First-principles data

cubic titanium dioxide [Fd-3m]; r2SCAN; arithmetic mean of the Voigt and Reuss shear moduli 18.35 GPa; aggregate Young's modulus Y (VRH) 51.86 GPa; Poisson's ratio (Hill) 0.413; isotropic aggregate V<sub>P</sub> 8.221 km/s; transverse sound velocity v<sub>t</sub> of the polycrystalline aggregate 3.171 km/s [experiment: TiO2 (P42/mnm): transverse speed of sound = 5.14 km/s (Voigt-Reuss-Hill average of measured elastic constants); TiO2 (phase not stated): longitudinal speed of sound = 9.26 km/s (298 K); TiO2 (rutile, P42/mnm): Young's modulus = 284.2 GPa (polycrystal, 298 K); TiO2 (tetragonal): shear modulus = 113 GPa (293 K, polycrystal average from single-crystal data), Poisson's ratio = 0.268 (polycrystal, 293 K)]
monoclinic Ag<sub>2</sub>SnSbTe<sub>4</sub> [P2/m]; PET-OMat-S (machine-learned potential); arithmetic mean of the Voigt and Reuss shear moduli 17.15 GPa; aggregate Young's modulus Y (VRH) 45.93 GPa; Poisson's ratio (Hill) 0.339; isotropic aggregate V<sub>P</sub> 3.163 km/s; transverse sound velocity v<sub>t</sub> of the polycrystalline aggregate 1.560 km/s; Debye temperature from elastic constants 170.8 K
triclinic C<sub>26</sub>H<sub>8</sub>I<sub>2</sub>F<sub>14</sub>N<sub>2</sub>O<sub>4</sub> [P-1]; r²SCAN+D3(BJ); arithmetic mean of the Voigt and Reuss shear moduli 4.19 GPa; aggregate Young's modulus Y (VRH) 11.14 GPa; Poisson's ratio (Hill) 0.330
trigonal GaAl<sub>2</sub>Sb<sub>3</sub> [P3m1]; r2SCAN; arithmetic mean of the Voigt and Reuss shear moduli 32.96 GPa; aggregate Young's modulus Y (VRH) 82.46 GPa; elastic constant C<sub>11</sub> 104.6 GPa; elastic constant C<sub>12</sub> 33.56 GPa; elastic constant C<sub>13</sub> 27.21 GPa
monoclinic LiFeBr<sub>2</sub>I<sub>2</sub> [C2]; MACE-MPA-0 (machine-learned potential) (remark: doubtful: it relaxed to a cell whose proportions differ from the given one's by over 8%); arithmetic mean of the Voigt and Reuss shear moduli 3.79 GPa; aggregate Young's modulus Y (VRH) 9.54 GPa; highest Gamma-point phonon wavenumber of the calculated cell 328.3 cm⁻¹; Poisson's ratio (Hill) 0.260; isotropic aggregate V<sub>P</sub> 1.834 km/s; transverse sound velocity v<sub>t</sub> of the polycrystalline aggregate 1.044 km/s
trigonal Cd<sub>6</sub>SSe<sub>4</sub>Te [P3m1]; MACE-MPA-0 (machine-learned potential); arithmetic mean of the Voigt and Reuss shear moduli 13.43 GPa; aggregate Young's modulus Y (VRH) 36.16 GPa; elastic constant C<sub>11</sub> 57.61 GPa; elastic constant C<sub>12</sub> 32.82 GPa; elastic constant C<sub>13</sub> 26.13 GPa; elastic constant C<sub>33</sub> 68.52 GPa
GeSi7 [P-4m2]; PBEsol; arithmetic mean of the Voigt and Reuss shear moduli 60.55 GPa; aggregate Young's modulus Y (VRH) 148.6 GPa; elastic constant C<sub>11</sub> 179.3 GPa; elastic constant C<sub>12</sub> 33.07 GPa; elastic constant C<sub>13</sub> 60.03 GPa
tetragonal TaPd<sub>6</sub>Bi [P4/mmm]; SevenNet-0 (machine-learned potential); arithmetic mean of the Voigt and Reuss shear moduli 31.38 GPa; aggregate Young's modulus Y (VRH) 87.29 GPa; elastic constant C<sub>11</sub> 183.1 GPa; elastic constant C<sub>12</sub> 132.2 GPa; elastic constant C<sub>13</sub> 109.0 GPa; elastic constant C<sub>33</sub> 149.0 GPa
monoclinic GdLu<sub>5</sub>N<sub>6</sub> [C2/m]; PBEsol; arithmetic mean of the Voigt and Reuss shear moduli 144.2 GPa; aggregate Young's modulus Y (VRH) 341.0 GPa; maximum atom-resolved spin moment 6.853 μB; Poisson's ratio (Hill) 0.182; isotropic aggregate V<sub>P</sub> 5.657 km/s; transverse sound velocity v<sub>t</sub> of the polycrystalline aggregate 3.527 km/s
rhombohedral FeCu<sub>3</sub>Ni<sub>3</sub> [R3m]; EAM (force field); arithmetic mean of the Voigt and Reuss shear moduli 62.12 GPa; aggregate Young's modulus Y (VRH) 162.5 GPa; elastic constant C<sub>11</sub> 256.0 GPa; elastic constant C<sub>12</sub> 98.89 GPa; elastic constant C<sub>13</sub> 72.46 GPa; elastic constant C<sub>33</sub> 270.0 GPa
trigonal Pb<sub>3</sub>STe<sub>2</sub> [P-3m1]; PET-OMat-S (machine-learned potential); arithmetic mean of the Voigt and Reuss shear moduli 19.41 GPa; aggregate Young's modulus Y (VRH) 50.18 GPa; Poisson's ratio (Hill) 0.292; isotropic aggregate V<sub>P</sub> 2.921 km/s; transverse sound velocity v<sub>t</sub> of the polycrystalline aggregate 1.583 km/s; Debye temperature from elastic constants 164.8 K
cubic calcium metasilicate perovskite; WC; arithmetic mean of the Voigt and Reuss shear moduli 161.8 GPa; aggregate Young's modulus Y (VRH) 393.5 GPa; elastic constant C<sub>11</sub> 377.0 GPa; elastic constant C<sub>12</sub> 158.2 GPa; elastic constant C<sub>44</sub> 210.2 GPa
orthorhombic PdCu<sub>5</sub>Sn<sub>2</sub> [Pmm2]; SevenNet-l3i5 (machine-learned potential); arithmetic mean of the Voigt and Reuss shear moduli 20.61 GPa; aggregate Young's modulus Y (VRH) 58.32 GPa; Poisson's ratio (Hill) 0.415; isotropic aggregate V<sub>P</sub> 3.907 km/s; transverse sound velocity v<sub>t</sub> of the polycrystalline aggregate 1.490 km/s; Debye temperature from elastic constants 205.0 K
InCdTiCl6 [P312]; r2SCAN; arithmetic mean of the Voigt and Reuss shear moduli 7.18 GPa; aggregate Young's modulus Y (VRH) 19.12 GPa; elastic constant C<sub>11</sub> 41.87 GPa; elastic constant C<sub>12</sub> 23.50 GPa; elastic constant C<sub>13</sub> 13.81 GPa; elastic constant C<sub>33</sub> 15.48 GPa
CrAg3Se4 [P-43m]; MACE-MPA-0 (machine-learned potential); arithmetic mean of the Voigt and Reuss shear moduli 4.98 GPa; aggregate Young's modulus Y (VRH) 13.71 GPa; elastic constant C<sub>11</sub> 24.83 GPa; elastic constant C<sub>12</sub> 15.23 GPa; elastic constant C<sub>44</sub> 5.11 GPa; Poisson's ratio (Hill) 0.376
tetragonal NbVPt2 intermetallic [P4/mmm, #123]; PET-OMat-S (machine-learned potential); arithmetic mean of the Voigt and Reuss shear moduli 119.4 GPa; aggregate Young's modulus Y (VRH) 304.7 GPa; elastic constant C<sub>11</sub> 463.4 GPa; elastic constant C<sub>12</sub> 67.78 GPa; elastic constant C<sub>13</sub> 148.2 GPa; elastic constant C<sub>33</sub> 382.9 GPa